Calculated properties

According to DFT (PBEsol), Ba₂Au₂Zn (Immm) has an E_f of -0.53 eV per atom.

According to hybrid DFT (HSE06), MoCuAl (Fmmm) has an E_f of -0.03 eV per atom.

At the DFT-LDA level, NbPt₂SSe₅ (P3m1) (remark: doubtful: it includes the strain energy of another functional's geometry) shows an E_f of -0.53 eV per atom.

According to r²SCAN-L, kesterite BeCu₂SnS₄ has an E_f of -0.61 eV per atom.

According to N12, KRhSSe (R3m) has an E_f of -0.64 eV per atom.

At the DFT (PBEsol) level, RuIr₃ (Pmmm) shows an E_f of -0.03 eV per atom.

When MgSiO3 (Pnma) is measured, the formation enthalpy is -1445.1 kJ/mol (perovskite (orthorhombic), 298 K). At the MACE-MPA-0 (machine-learned potential) level, bridgmanite (magnesium metasilicate) (Pnma) shows an E_f of -2.74 eV per atom.

At the PET-OMAD-S (machine-learned potential) level, CaMgAg4Se8 (I-4) shows an E_f of -0.37 eV per atom.

At the mBEEF level, Hf₂W₃Pt (R3̄m) shows an E_f of -0.34 eV per atom.

In experiments on TaN (phase not stated), the formation enthalpy is -252 kJ/mol (298 K). At the PET-OMat-S (machine-learned potential) level, TaN (P-62m) shows an E_f of -1.19 eV per atom.

According to SevenNet-l3i5 (machine-learned potential), Ta₂NiIrPt₂Zn₂ (C222) has an E_f of -0.48 eV per atom.

At the DFT (PBEsol) level, Rb₃LuBr₆ (R3̄) shows an E_f of -1.94 eV per atom.

At the r²SCAN+rVV10 level, SrCa₃Ge₂O₈ (Pm) shows an E_f of -2.69 eV per atom.

According to hybrid DFT (HSE06), Ta₃Mo₅ (P4̄m2) (remark: doubtful: it includes the strain energy of another functional's geometry) has an E_f of -0.12 eV per atom.

According to DFT (r2SCAN), Hf₂TaC₃ (P3̄m1) has an E_f of -1.07 eV per atom.

At the rVV10 level, Zr4InGeN2 (P-6m2) shows an E_f of -1.14 eV per atom.

According to DFT (r2SCAN), ScPt2Ag (P4/mmm) has an E_f of -0.81 eV per atom.

At the rVV10 level, Nb₄Si₃GeSe₄ (I4̄2m) shows an E_f of -0.54 eV per atom.

At the PBEsol+SOC level, MgAu₂Sn (P4/mmm) shows an E_f of -0.32 eV per atom.

At the DFT (PBEsol) level, LaZnAl₂Si (I4mm) shows an E_f of -0.47 eV per atom.

Measurements on Ni3Sn (P63/mmc) find a formation enthalpy of -93.8 kJ/mol, or -0.243 eV per atom. According to DFT-LDA, Ni3Sn (I4/mmm) has an E_f of -0.12 eV per atom.

At the SG4 level, HgZn₃S₂Te₂ (P3m1) shows an E_f of -0.34 eV per atom.

At the MS-PBEl level, SrZn2GeSi (I4mm) (remark: doubtful: it includes the strain energy of another functional's geometry) shows an E_f of -0.30 eV per atom.

At the r²SCAN+D3(BJ) level, LaMo₂Si₂N (I4/mmm) shows an E_f of -0.69 eV per atom.